Simulation summary

1. 1T-NbTe2: vdW-DF2 average volume per atom 31.4 A^3/atom; vs measured: NbTe2 (C2/m): volume = 26.20 Å³/atom (diffraction)
2. La2S3 (space group #148): DFT-HSE06 calculated minimum direct band gap 3.580 eV; vs measured: La2S3 (γ, Th3P4-defect structure, I-43d): optical gap = 2.9 eV
3. Cd2SeTe (space group #115), uniaxially strained by -1.5% along [001]: DFT-r2SCAN calculated band-gap energy 0.95 eV
4. Mn2CrSn (space group F-43m): DFT-r2SCAN theoretical density 6.843 g/cm3, mean nearest-neighbour distance 2.807 Å, a-axis length 6.482 Å, average distance from the Cr site to its 8 nearest neighbors 2.807 Å
5. AuLi2PSe4 (space group #121): mTASK (remark: doubtful) me* 0.29 m₀
6. Zr2TaNbO8F2 (space group #3): SevenNet-l3i5 (machine-learned potential) K0 137 GPa
7. Ga2Al2PSb2As (space group #5): MS1 (remark: doubtful) me* 0.14 m₀
8. Rh2CdHg3 (space group #65), uniaxially strained by +3% along [010]: PET-OMat-S (machine-learned potential) average volume per atom 18.9 A^3/atom